DFT results

Crystal & Space group & System & Theory & Remark & Highest optical phonon frequency at Γ [cm^-1] & measured \\
\hline
monoclinic Mo₂SrBaO₈ & Pm, no. 6 & biaxially strained by +1.6% in the (100) plane, cell otherwise fixed & hybrid DFT (HSE06) & without LO-TO splitting & 952 & unstrained Mo2SrBaO8 (alloy, I41/a): highest zone-centre phonon = 892 cm⁻¹ (FT-Raman) \\
rhombohedral MoNbCN & R3m, no. 160 & under 10 GPa pressure & hybrid DFT (HSE06) & without LO-TO splitting & 759 & - \\
tetragonal TlRh₂CaSi & I4mm, no. 107 & under 5 GPa pressure & PET-MAD-S 1.6 (machine-learned potential) & without LO-TO splitting & 400 & - \\
hexagonal AuAgCs₂Te₂ & P-6m2, no. 187 & uniaxially strained by +1% along [0001] & DFT (r2SCAN) & without LO-TO splitting & 135 & - \\
TiMoNiAl & F-43m & - & optB88-vdW & without LO-TO splitting & 307 & - \\
rhombohedral Hf₃S₃Se₂Te & R3, no. 146 & - & PET-OMAD-S+D3(BJ) (machine-learned potential) & without LO-TO splitting & 303 & - \\
V4Ni & C2/m & +3% biaxial strain in the (001) plane & DFT (r2SCAN) & without LO-TO splitting & 286 & - \\
orthorhombic CuIrZr & Cmcm, no. 63 & under 20 GPa pressure & DFT (PBEsol) & without LO-TO splitting & 282 & - \\
monoclinic GaAl₃In₂Zn₂Sr₂ & C2, no. 5 & - & DFT (r2SCAN) & without LO-TO splitting & 320 & - \\
monoclinic HfCd₂O₄ & C2/m, no. 12 & - & hybrid DFT (HSE06) & doubtful: two programs disagree under PBEsol; without LO-TO splitting & 691 & - \\
rhombohedral CrRbS₂ & R3m, no. 160 & biaxially strained by +2% in the (10-10) plane, cell otherwise fixed & PBEsol0 & without LO-TO splitting & 346 & - \\
trigonal SnZrSSe₃ & P3m1, no. 156 & under 1 GPa pressure & rVV10 & without LO-TO splitting & 289 & - \\
GeSi5 & P3m1 & at 1.5 GPa & DFT (PBEsol) & without LO-TO splitting & 506 & - \\
Ti2Ge & P4/nmm & - & DFT-LDA & without LO-TO splitting & 347 & - \\
trigonal In₃BN₃P & P3m1, no. 156 & - & DFT (r2SCAN) & without LO-TO splitting & 919 & - \\
thortveitite (Sc2Si2O7) & C2/m & +1% uniaxial strain along [001] & DFT (r2SCAN) & without LO-TO splitting & 1157 & - \\